Pb2SeO4F2 (space group C2/c, no. 15) by HSE06 → a-axis length 14.29 angstrom, unit-cell edge length b 4.678 angstrom, c lattice constant 8.851 angstrom [lab value: a = 14.078, b = 4.627, c = 8.863 Å (powder diffraction refinement, on the paper's own axes)]
Ti6C2O (space group P42/mnm, no. 136) by MACE-MPA-0 (machine-learned potential) → E_f -1.12 eV/atom
Cd2Hg2SSe3(11-20) (space group P3m1, no. 156), 8.6 Å thick by HISS → calculated minimum vertical band gap 2.289 eV
Ta7NbC8 (space group P2/m), Si substituting for C (site 4 of 4), 1 in 16 by AM05 (remark: doubtful: it includes the strain energy of another functional's geometry) → substitutional energy 3.59 eV
Rb2KOCl(1 0 0) (space group Cmcm, no. 63), 4.1 Å thick by HSE06 → calculated energy gap 1.76 eV
KClF2(11-20) (space group R-3m, no. 166), 8.6 Å thick by SCAN+rVV10 → ionization energy 6.73 eV
BSF (space group Amm2, no. 38), point defect Se_{S}, substitution level 1/8 by r2SCAN+D3(BJ) → a-axis length 2.999 angstrom, unit-cell edge length b 6.408 angstrom, c lattice constant 5.485 angstrom, doped-site bond distance d_avg, averaged over the 2 nearest neighbours 1.949 angstrom, relative variation of the volume per atom 1.824 %
Hf2FePdCu2Al2 (space group Pmm2, no. 25), point defect Cu_{Hf}×, 32-site supercell, all Δμ = 0 relative to the elemental phases by PBEsol → formation enthalpy 1.47 eV